In2GaAlP4 (P3m1) (at 4 GPa) was studied in GAM, where its lowest zone-center optical phonon frequency (negative if imaginary) equals 50.65 1/cm.

t-hafnium dioxide (-3.6% biaxial strain in the (001) plane) was studied in r2SCAN meta-GGA (remark: without LO-TO splitting), where its highest-frequency Γ mode without LO–TO splitting equals 766 1/cm. When unstrained HfO2 (P21/c) is measured, the highest zone-centre phonon is 773 cm⁻¹ (Raman scattering).

Within DFT (PBEsol), cubic pyrochlore calcium pyrotantalate (remark: doubtful: two programs disagree under PBEsol) is found to have an ε_s of 61.0. In the lab, Ca2Ta2O7 (monoclinic weberite polytype) shows a static permittivity of 22.6 (ceramic, microwave frequency, corrected for porosity).

Within DFT (PBEsol), Ge₂Pb₅C (Pmm2, No. 25) is found to have a volume of 26.5 Å³ per atom.